Simulation summary

SiSe2 (silicon diselenide) (I-42d, tetragonal), (110) surface plane, 6.3 Å film / LDA / calculated VBM–CBM gap 1.77 eV [expt.: bulk SiSe2 (phase not stated): band gap 2.4 eV]
(010) ordered Ta0.5Nb0.5As surface (Imm2, orthorhombic), 3.4 Å film / HSE06 / calculated VBM–CBM gap 0.30 eV
(010) YSc2In2N5 surface (Imm2, orthorhombic), 6.9 Å film / r2SCAN+rVV10 / calculated VBM–CBM gap 1.21 eV
MgHfO3 (magnesium hafnate) (R3c, rhombohedral) / HSE06@PBE (remark: doubtful: the k-points may have missed a band edge, or a crossing of bands) / calculated VBM–CBM gap 7.07 eV
ordered InTe0.25Se0.25S0.5 (Cm, monoclinic), ultrathin sheet, 2 layers / HSE06@PBE / calculated VBM–CBM gap 1.71 eV
In2SeS (P63mc) / LDA / calculated VBM–CBM gap 0.36 eV
WSSe (R3m), sheet, 4 layers / RPBE (remark: doubtful: so small a gap may close between the k-points) / calculated VBM–CBM gap 0.04 eV [expt.: WSSe (R3m): optical gap 1.84 eV (film, 1 layer, photoluminescence band centre)]
GeSi2 (C2/m), (001) surface, 4.5 Å film, hydrogen-capped / HSE06@PBE / calculated VBM–CBM gap 2.50 eV
Ba3SiO5 (I4/mcm) / PBEsol / calculated VBM–CBM gap 3.43 eV
(110) CsKTe3 surface (Cmc21, orthorhombic), 20.8 Å film / HSE06@PBE / calculated VBM–CBM gap 1.08 eV
ordered Hf0.6Zr0.4S1.8Se0.2 (Cm, monoclinic), ultrathin sheet, 1 layer / PBE0@PBE / calculated VBM–CBM gap 2.72 eV
CdCl2 (cadmium chloride) (P-4m2, tetragonal), ultrathin sheet, 1 layer / r2SCAN+D3(BJ) / calculated VBM–CBM gap 4.24 eV [expt.: bulk CdCl2 (phase not stated): band gap 6.7 eV (35 K, approximate, onset of interband transition above exciton peak, reflectance)]
(11-20) w-boron nitride surface (P63mc, hexagonal), 8.9 Å film / HSE06 / calculated VBM–CBM gap 5.27 eV [expt.: bulk BN (phase not stated): band gap 6.4 eV (300 K, indirect)]
ferroelectric LiNbO3 (R3c) / HSE06@PBE / calculated VBM–CBM gap 5.45 eV [expt.: optical gap 3.8 eV (single crystal, onset of fundamental absorption, approximate)]
EuTe (europium telluride) (Fm-3m, cubic), (001) surface plane, 15.9 Å film / PBEsol / calculated VBM–CBM gap 0.00 eV [expt.: bulk EuTe (Fm-3m): optical gap 2.0 eV (300 K, absorption edge, Eu 4f to 5d)]
ordered MgCl0.5Br1.5 (P2/m, monoclinic), ultrathin sheet, 1 layer / HSE06@PBE / calculated VBM–CBM gap 6.12 eV
Cs4SnGeCl12 (R-3m) / HSE06@PBE / calculated VBM–CBM gap 3.70 eV
(10-10) cinnabar-type cadmium telluride surface, 13.1 Å film / HSE06@PBE / calculated VBM–CBM gap 1.23 eV [expt.: bulk CdTe (phase not stated): band gap 1.44 eV (298 K, one of two phases listed, phase not identified)]
ordered In0.5Ga0.5S (P63mc, hexagonal), ultrathin sheet, 1 layer / HSE06+D3(BJ) / calculated VBM–CBM gap 2.94 eV
ordered Sc0.5In0.5N (C2/m, monoclinic) / PBEsol / calculated VBM–CBM gap 1.44 eV
GeBi2Se2Te2 (R3m, rhombohedral), ultrathin sheet, 1 layer / HSEsol / calculated VBM–CBM gap 0.88 eV
BiAs3SeTe5 (Cm, monoclinic) / HSE06@PBE / calculated VBM–CBM gap 0.23 eV
orthorhombic tridymite (silica) (C2221, orthorhombic), (110) surface plane, 13.2 Å film / LDA / calculated VBM–CBM gap 1.46 eV [expt.: bulk SiO2 (phase not stated): band gap 9.0 eV (indirect)]
MoS2, sheet / HSE06 / calculated VBM–CBM gap 2.31 eV
wurtzite MgTe (P63mc), (10-10) surface, 4.0 Å film / HSE06@PBE / calculated VBM–CBM gap 3.60 eV [expt.: bulk MgTe (β, wurtzite, P63mc): band gap 3.49 eV (direct)]
Ta2C (tantalum hemicarbide) (Fd-3m, cubic) / optB88-vdW / calculated VBM–CBM gap 0.00 eV [expt.: Ta2C (hexagonal L'3 type, P63/mmc): band gap 0 eV (a metal, no gap)]
MoPBr, ultrathin sheet / HSE06 / calculated VBM–CBM gap 0.82 eV
IrCu2Al3 (Cmmm, orthorhombic) / r2SCAN / calculated VBM–CBM gap 0.00 eV
(100) V3B2 surface (P4/mbm, tetragonal), 11.4 Å film / r2SCAN / calculated VBM–CBM gap 0.00 eV [expt.: bulk V3B2 (P4/mbm): band gap 0 eV (metallic, no gap)]
HfGeTi2O8 (P3, trigonal) / PBEsol0 / calculated VBM–CBM gap 5.86 eV
Ca3SnH2 (Cmcm, orthorhombic) / HSE06@PBE / calculated VBM–CBM gap 0.65 eV
(110) zinc-blende tin carbide surface, 5.4 Å film, hydrogen-capped / LDA / calculated VBM–CBM gap 2.23 eV